Simulation summary

HSE06 gives FeSi₂ in Cmce a calculated Eg of 1.65 eV. When FeSi2 (Cmce) is measured, the band gap is 0.86 eV (β, quasidirect). r2SCAN+D4 predicts that YNiSi3 in Cmmm has a volume of 16.1 Å3/atom. Measurements on YNiSi3 (Amm2) find a volume of 16.59 Å³/atom (diffraction). PBE gives rocksalt EuO an a-axis lattice constant of 5.057 Å. Experiment gives it a = 5.143 Å (rock-salt). vdW-DF3-opt2 predicts that tetragonal Mn₂Sb has a volume of 15.9 Å3/atom. In the lab, Mn2Sb (P4/nmm) shows a volume of 18.17 Å³/atom (diffraction). rVV10 predicts that Mn2SiO4 in Pnma has a C33 of 78.0 GPa, a C44 of 25.4 GPa and a C66 of 31.3 GPa. LDA gives KS₄SiYb in P2₁ a spin moment at the Yb site of 0.43 Bohr magnetons. r2SCAN+D3 predicts that ZnSO4·7H2O in P212121 has a C33 of 36.8 GPa, a C44 of 12.0 GPa and a C66 of 19.7 GPa. revPBE gives C14 HfMn2 in P63/mmc a volume of 14.6 Å3/atom. Experimentally, HfMn2 (P63/mmc) has a volume of 14.79 Å³/atom (diffraction). HSEsol gives Al₆Ca₄O₁₆W in I4̄3m a compression modulus of 92 GPa. In the lab, Al6Ca4O16W (sodalite type) shows a bulk modulus of 59 GPa. r2SCAN+rVV10 gives stibnite Sb2S3 in Pnma a static relative permittivity of 67.8. In the lab, it shows a static permittivity of 15 (stibnite, in the basal plane, 298 K, at 1 kHz). PBE predicts that Na2O2 in P-62m has a calculated Eg of 1.82 eV. LDA predicts that enargite-type Cu₃PS₄ has an E_f of -0.36 eV atom⁻¹. vdW-DF3-opt2 gives eta-Ni₂OTi₄ an E_f of -1.15 eV atom⁻¹. OFR2 gives Cu₃Pt in Pm3̄m an E_f of -0.15 eV atom⁻¹. When it is measured, the formation enthalpy is -43.2 kJ/mol. HSE06 gives GaSb a volume of 28.9 Å3/atom. r2SCAN+rVV10 gives omega-B₂W a C33 of 725 GPa, a C44 of 246 GPa and a C66 of 240 GPa.